First-principles data

## CuSiO₃·H₂O in R3̄
optB88-vdW results
calculated E_g (direct): 0.85 eV
experimental value: band gap 3.8 eV (rhombohedral dioptase, hexahydrate, powder, 300 K, UV-VIS reflectance)

## TbMnO₃ (terbium manganese oxide) in Pnma
B3LYP results
ε_∞: 4.87
experimental value: electronic permittivity 5.7 (single crystal, along b, ellipsometry at 23-42 K)

## monoclinic CuF2 in P21/c
r²SCAN0 results
spin magnetic moment of Cu: 0.85 μ_B
experimental value: ordered moment 0.75 μB (monoclinic distorted rutile, for Cu, neutron powder diffraction)

## zinc blende AlP
r²SCAN+rVV10 results
C33: 138 GPa
C44: 66.5 GPa
C66: 66.5 GPa

## CaGeO3 perovskite in Pnma
optB88-vdW results
C33: 300 GPa
C44: 114 GPa
C66: 133 GPa

## cubanite (CuFe₂S₃) in Pnma
PBE0 results
C33: 103 GPa
C44: 23.4 GPa
C66: 18.5 GPa

## CsCl-type RhSc
revPBE results
ΔH_f: -0.99 eV/atom
experimental value: formation enthalpy -0.979 eV/atom

## alpha-MoO₃, after r2SCAN+rVV10 structural relaxation
G0W0@r²SCAN, plus r²SCAN's shift by spin-orbit coupling results
calculated band gap E_g: 3.64 eV
experimental value: band gap 3.2 eV (orthorhombic alpha-MoO3)

## trirutile MgO₆Ta₂
DFT-PBE results
calculated band gap E_g: 2.91 eV
experimental value: band gap 4.28 eV (absorption edge in optical transmission)

## B₄K₂O₇ in P1̄
vdW-DF-cx results
mean atomic volume: 11.9 Å^3/atom
experimental value: volume 11.92 Å³/atom (diffraction)

## AlB2-type B₂Ta
revPBE+D3 results
G_iso: 223 GPa
polycrystalline elastic modulus E: 544 GPa
orientation-averaged Poisson's ratio: 0.221
C11: 651 GPa
C12: 142 GPa
C13: 219 GPa
experimental value: shear modulus 228 GPa (powder), Young's modulus 550 GPa

## rock salt FRb in Fm3̄m
BEEF-vdW, with its ensemble's spread results
ΔH_f: -2.81 eV/atom
experimental value: formation enthalpy -558 kJ/mol (298 K, thermochemical tables)

## mullite-type AlBO₄Pb
BEEF-vdW results
G_iso: 42.4 GPa
polycrystalline elastic modulus E: 105 GPa
orientation-averaged Poisson's ratio: 0.243
C11: 64.9 GPa
C12: 27.6 GPa
C13: 72.2 GPa

## zinc-blende ZnSe in F-43m
rVV10 results
remark: without LO-TO splitting
highest optical phonon frequency at Γ: 193 cm^-1
experimental value: highest zone-centre phonon 205 cm⁻¹ (zinc blende, powder, 300 K, Raman scattering)

## YAu3 in Pmmn
PBE0 results
mean atomic volume: 19.9 Å^3/atom

## Cs2CrO4 in Pnma
DFT (r2SCAN) results
mean atomic volume: 21.3 Å^3/atom
experimental value: volume 20.71 Å³/atom (diffraction)

## B₆O in R3̄m
hybrid DFT (HSE06) results
calculated E_g (direct): 2.84 eV

## cubic AsB, structure relaxed at the r²SCAN level
PBEsol-1/2 results
calculated E_g (direct): 3.67 eV
experimental value: smallest direct gap 4.12 eV (298 K, ellipsometry)

## Mn₂O₃ (manganese oxide) in Pbca
AM05 results
spin magnetic moment of Mn: 3.20 μ_B
experimental value: ordered moment 4.2 μB (for Mn, 2 K, neutron powder diffraction)

## cadmoselite (CdSe)
r²SCAN+rVV10 results
bulk modulus K: 54 GPa
experimental value: bulk modulus 54 GPa (polycrystal, 298 K)

## DyCuGe (dysprosium copper germanide) in P6₃mc
r²SCAN0 results
lattice parameter along the a axis: 4.225 Å
lattice parameter c: 7.256 Å
experimental value: a = 4.231, c = 7.179 Å (polycrystal, 300 K, powder XRD)

## beta-O₂Pb
r²SCANh results
calculated band gap E_g: 0.00 eV
experimental value: optical gap 1.7 eV (β)

## Al₂Ca₃O₁₂Si₃ in Ia3̄d
MS2 results
G_iso: 106 GPa
polycrystalline elastic modulus E: 264 GPa
orientation-averaged Poisson's ratio: 0.240
C11: 320 GPa
C12: 93.0 GPa
C13: 93.0 GPa
experimental value: shear modulus 108.9 GPa (grossular, garnet, single crystal, 298 K, 99 mol% grossular), Poisson's ratio 0.234 (295 K, Voigt-Reuss-Hill average of measured elastic constants), C11 321.7 GPa (grossular, garnet, single crystal, 298 K, 99 mol% grossular), C12 91.2 GPa (grossular, garnet, single crystal, 298 K, 99 mol% grossular)

## tetragonal BFe₂ in I4/mcm
BLYP results
lattice parameter along the a axis: 5.105 Å
lattice parameter c: 4.315 Å
experimental value: a = 5.1, c = 4.24 Å (CuAl2 type (C16))

## gamma-CuI
DFT (LDA) results
C33: 70.9 GPa
C44: 26.8 GPa
C66: 26.8 GPa
experimental value: C44 18.2 GPa (sphalerite)

## BrLaO in P4/nmm
DFT-PBEsol results
ΔH_f: -3.04 eV/atom

## BBe₂HO₄ in Pbca
r²SCAN+rVV10 results
ΔH_f: -2.57 eV/atom

## chalcopyrite AgGaSe₂
revPBE+D3 results
calculated band gap E_g: 0.47 eV
experimental value: band gap 1.83 eV (chalcopyrite, 300 K)

## HKO in P2₁/c
optB88-vdW results
mean atomic volume: 13.6 Å^3/atom
experimental value: volume 14.04 Å³/atom (diffraction)

## BaAl₄Se₇ (barium aluminum selenide) in Pc
AM05 results
mean atomic volume: 26.6 Å^3/atom
experimental value: volume 25.32 Å³/atom (93 K, diffraction)

## pyrope (Al₂Mg₃O₁₂Si₃)
revPBE+D3 results
remark: without LO-TO splitting
highest optical phonon frequency at Γ: 1043 cm^-1

## Ba₃Cr₂O₈ (barium chromium oxide) in R3̄m
DFT (LDA) results
spin magnetic moment of Cr: 0.67 μ_B